Computed values

NbZrN2 (P4/mmm, no. 123) by DFT (PBEsol) → wavenumber of the lowest-lying optical phonon at the Brillouin zone centre (negative if imaginary) 159.3 cm-1
Hg5STe4 (I4/mmm) by PET-OMat-S (machine-learned potential) → wavenumber of the lowest-lying optical phonon at the Brillouin zone centre (negative if imaginary) -55.16 cm-1
bütschliite K2CaC2O6, +4.5% uniaxial strain along [1-100], other dimensions held by DFT (PBEsol) → wavenumber of the lowest-lying optical phonon at the Brillouin zone centre (negative if imaginary) 42.68 cm-1, mean electronic dielectric constant ε_∞ 2.570, static refractive index n(0) averaged over directions 1.603 [observed: unstrained K2CaC2O6 (R-3m): refractive index = 1.605 (at 589 nm, in the basal plane)]
ordered Cd0.5Hg0.5SnS2 (P3m1, no. 156) by PET-OMat-S (machine-learned potential) (remark: doubtful: it relaxed to a cell whose proportions differ from the given one's by over 8%) → wavenumber of the lowest-lying optical phonon at the Brillouin zone centre (negative if imaginary) 21.93 cm-1
Zn2BiBr (R3m, no. 160) by PBE+D3(BJ) → wavenumber of the lowest-lying optical phonon at the Brillouin zone centre (negative if imaginary) 10.82 cm-1
Ta2As3 (C2/m) by SevenNet-l3i5 (machine-learned potential) → wavenumber of the lowest-lying optical phonon at the Brillouin zone centre (negative if imaginary) 67.31 cm-1
ZrGeO4 (I-4m2, no. 119), +4.5% biaxial strain in the (110) plane by DFT-LDA → wavenumber of the lowest-lying optical phonon at the Brillouin zone centre (negative if imaginary) 144.1 cm-1, mean electronic dielectric constant ε_∞ 4.516, static refractive index n(0) averaged over directions 2.125
In2S2Se (P-3m1, no. 164) by PBE+D3(BJ) → wavenumber of the lowest-lying optical phonon at the Brillouin zone centre (negative if imaginary) -125.5 cm-1
IrCu (P-6m2, no. 187) by PET-OMat-S (machine-learned potential) → wavenumber of the lowest-lying optical phonon at the Brillouin zone centre (negative if imaginary) 94.45 cm-1
fluorite-type AuAl2, +1% uniaxial strain along [111] by EAM (force field) → wavenumber of the lowest-lying optical phonon at the Brillouin zone centre (negative if imaginary) 167.5 cm-1
SiC (R-3m, no. 166), -1.6% uniaxial strain along [11-20] by SevenNet-l3i5 (machine-learned potential) → wavenumber of the lowest-lying optical phonon at the Brillouin zone centre (negative if imaginary) 229.4 cm-1
RbCl (Pm-3m, no. 221), -0.5% biaxial strain in the (110) plane by DFT (PBEsol) → wavenumber of the lowest-lying optical phonon at the Brillouin zone centre (negative if imaginary) 101.0 cm-1, mean electronic dielectric constant ε_∞ 2.761 [observed: unstrained RbCl (NaCl structure, Fm-3m): electronic permittivity = 2.19 (square of refractive index)]
Na6SbBi (P-6m2, no. 187), +2% uniaxial strain along [0001] by DFT (PBEsol) → wavenumber of the lowest-lying optical phonon at the Brillouin zone centre (negative if imaginary) 39.65 cm-1
AuAl5S8 (F-43m, no. 216) by PET-OMat-S+D3(BJ) (machine-learned potential) → wavenumber of the lowest-lying optical phonon at the Brillouin zone centre (negative if imaginary) -81.16 cm-1
MgAl (R-3m, no. 166) by DFT (PBE) → wavenumber of the lowest-lying optical phonon at the Brillouin zone centre (negative if imaginary) 143.1 cm-1
Th3Si2 (P4/mbm), +2% biaxial strain in the (100) plane by SevenNet-l3i5 (machine-learned potential) → wavenumber of the lowest-lying optical phonon at the Brillouin zone centre (negative if imaginary) 54.78 cm-1
Sr2HfSnO6 (Fm-3m, no. 225) by DFT (PBEsol) → wavenumber of the lowest-lying optical phonon at the Brillouin zone centre (negative if imaginary) -167.2 cm-1, mean electronic dielectric constant ε_∞ 4.269, static refractive index n(0) averaged over directions 2.066, birefringence Δn (n_e − n_o) 0.000
TiAl (P-6m2, no. 187), +1.6% biaxial strain in the (11-20) plane by EAM (force field) → wavenumber of the lowest-lying optical phonon at the Brillouin zone centre (negative if imaginary) 73.33 cm-1
LuCoMnSi2 (I-4m2, no. 119) by SevenNet-0 (machine-learned potential) → wavenumber of the lowest-lying optical phonon at the Brillouin zone centre (negative if imaginary) 127.4 cm-1
Pb2SnTiO6 (P4mm, no. 99) by DFT (PBEsol) → wavenumber of the lowest-lying optical phonon at the Brillouin zone centre (negative if imaginary) 28.88 cm-1, mean electronic dielectric constant ε_∞ 6.416, static refractive index n(0) averaged over directions 2.533, birefringence Δn (n_e − n_o) -0.085
D022 VAl3 (I4/mmm), +3.6% biaxial strain in the (001) plane by r2SCAN meta-GGA → wavenumber of the lowest-lying optical phonon at the Brillouin zone centre (negative if imaginary) 213.5 cm-1
Co2OS (P-6m2, no. 187) by BLYP → wavenumber of the lowest-lying optical phonon at the Brillouin zone centre (negative if imaginary) 125.9 cm-1
Cs2TiCl6 (Fm-3m, no. 225), at 3 GPa by PET-OMat-S+D3(BJ) (machine-learned potential) → wavenumber of the lowest-lying optical phonon at the Brillouin zone centre (negative if imaginary) 64.53 cm-1
KInSe2 (I-42d, no. 122) by MACE-MPA-0 (machine-learned potential) → wavenumber of the lowest-lying optical phonon at the Brillouin zone centre (negative if imaginary) 45.72 cm-1
P (Cmce, no. 64), +1% biaxial strain in the (010) plane, other dimensions held by PBE+D3(BJ) → wavenumber of the lowest-lying optical phonon at the Brillouin zone centre (negative if imaginary) 92.66 cm-1
hcp Li (P63/mmc) by PBE+D3 → wavenumber of the lowest-lying optical phonon at the Brillouin zone centre (negative if imaginary) 126.7 cm-1
InGaO3 (P63/mmc, no. 194) by DFT (PBE) → wavenumber of the lowest-lying optical phonon at the Brillouin zone centre (negative if imaginary) 80.55 cm-1
K5CuSb2 (R-3m, no. 166), +1.2% biaxial strain in the (0001) plane by DFT (PBEsol) → wavenumber of the lowest-lying optical phonon at the Brillouin zone centre (negative if imaginary) 34.95 cm-1
Mn2PtNi5 (Cmmm) by MACE-MPA-0 (machine-learned potential) → wavenumber of the lowest-lying optical phonon at the Brillouin zone centre (negative if imaginary) 127.6 cm-1
ordered RbTa0.5Nb0.5O3 (Pmm2, no. 25) by SevenNet-l3i5 (machine-learned potential) → wavenumber of the lowest-lying optical phonon at the Brillouin zone centre (negative if imaginary) -27.17 cm-1
SnS, sheet, +0.8% uniaxial strain along a shortest lattice vector by PET-OMat-S (machine-learned potential) → wavenumber of the lowest-lying optical phonon at the Brillouin zone centre (negative if imaginary) 51.14 cm-1
Sn3Si2GeS12 (P1) by SevenNet-0 (machine-learned potential) → wavenumber of the lowest-lying optical phonon at the Brillouin zone centre (negative if imaginary) 40.61 cm-1